{"formula": "GdCu2", "sg": "Imma", "xc": "PBEsol", "calculated band gap E_g [eV]": 0.0}
{"formula": "BaIrO2", "sg": "Cmcm, orthorhombic", "case": "(010)-plane biaxial strain: +2%", "xc": "PBEsol", "volume [Å^3/atom]": 17}
{"formula": "Fe6AlGe2", "sg": "P-62m, hexagonal", "xc": "HSE06", "remark": "doubtful: it relaxed to a cell whose proportions differ from the given one's by over 8%", "volume [Å^3/atom]": 13}
{"formula": "ordered FeSi0.75Ge1.25", "sg": "C2, monoclinic", "xc": "MACE-MPA-0 (machine-learned potential)", "ΔH_f [eV per atom]": 0.0}
{"formula": "NbVRu4Zn2", "sg": "P4/mmm, tetragonal", "case": "uniaxial [110] strain of -1%", "xc": "r2SCAN", "mean lateral strain ε_lat [%]": 0.311}
{"formula": "LaCoSi2", "sg": "Cmcm, orthorhombic", "xc": "PBEsol", "net spin moment [μB per atom]": 0.1}
{"formula": "In4N2AsSb", "sg": "Pmm2, orthorhombic", "xc": "PET-OMAD-S (machine-learned potential)", "lowest zone-center optical phonon frequency (negative if imaginary) [cm-1]": 48.79}
{"formula": "In2TeSe", "sg": "Fmmm", "case": "-1.5% biaxial strain in the (010) plane", "xc": "SCAN+rVV10", "calculated band gap E_g [eV]": 0.0}
{"formula": "In7NAs6", "sg": "R3m, rhombohedral", "xc": "r2SCAN", "lattice constant a [angstrom]": 4.218, "c lattice constant [angstrom]": 72.40, "mass per unit volume [g/cm^3]": 5.659, "average nearest-neighbor distance [angstrom]": 2.539}
{"formula": "Ti2AsPSe8", "sg": "C2/m", "xc": "rev-vdW-DF2", "volume [Å^3/atom]": 22}
{"formula": "MgMnSe2", "sg": "P-4m2, tetragonal", "xc": "mTASK", "net spin moment [μB per atom]": 1.2}
{"formula": "Ti3Pd2PtIn3", "sg": "P-62m, hexagonal", "xc": "HISS", "calculated band gap E_g [eV]": 0.0}
{"formula": "Ag5CoAl4", "sg": "P4/mmm, tetragonal", "case": "constrained to the Ir5CoAl4 lattice", "xc": "r2SCAN", "remark": "doubtful: the cell isn't fully relaxed", "density of states N(E) averaged over approximately E_F ± 0.2 eV [states/eV per atom]": 0.404, "near-E_F spin polarization [%]": -53.22, "largest single-site spin moment (m_max) [Bohr magnetons]": 1.659}
{"formula": "TaMoNiAl9", "sg": "R3, rhombohedral", "xc": "EAM (force field)", "remark": "doubtful: it relaxed to a cell whose proportions differ from the given one's by over 8%", "volume [Å^3/atom]": 16}
{"formula": "IrCo2PdSi4", "sg": "Pmmm, orthorhombic", "xc": "PBEsol", "volume [Å^3/atom]": 12}
{"formula": "V3IrRh", "sg": "Cmcm, orthorhombic", "xc": "PET-OMat-S (machine-learned potential)", "Voigt–Reuss–Hill shear modulus [GPa]": 69.95, "E_VRH [GPa]": 188.2, "highest Γ-point phonon frequency of the simulation cell [cm-1]": 311.7, "energy relative to the Cmmm ordering [meV atom⁻¹]": 0.048, "ν_VRH": 0.345, "v_L (polycrystal) [km s⁻¹]": 5.244}
{"formula": "B20-type MnGe", "case": "under uniaxial strain of +3% in the [001] direction, other dimensions fixed", "xc": "HSE06", "calculated band gap E_g [eV]": 0.0, "experimental value": "unstrained MnGe (P213): band gap 0 eV (a metal, no gap)"}
{"formula": "B19 WIr", "sg": "Pmma", "xc": "LDA", "density of states N(E) averaged over approximately E_F ± 0.2 eV [states/eV per atom]": 0.570, "average Fermi velocity [10⁵ m/s]": 5.708}
{"formula": "V3Al", "sg": "Pm-3n", "xc": "HISS", "volume [Å^3/atom]": 13}
{"formula": "Mo4Fe", "sg": "I4/m, tetragonal", "xc": "PBEsol", "volume [Å^3/atom]": 15}
{"formula": "W2O5", "sg": "C2/c, monoclinic", "xc": "PBEsol", "volume [Å^3/atom]": 12}
{"formula": "Ca3MoO6", "sg": "C2/m", "xc": "M06-SX", "calculated minimum direct band gap [eV]": 4.332}
{"formula": "Sn2PN3", "sg": "P21", "xc": "PBEsol", "density of states N(E) averaged over approximately E_F ± 0.4 eV [states/eV per atom]": 0.194}
{"formula": "B20 MnSi", "sg": "P213", "case": "+1% biaxial strain in the (110) plane", "xc": "PBEsol", "calculated band gap E_g [eV]": 0.0, "experimental value": "unstrained MnSi (P213): band gap 0 eV (a metal, no gap)"}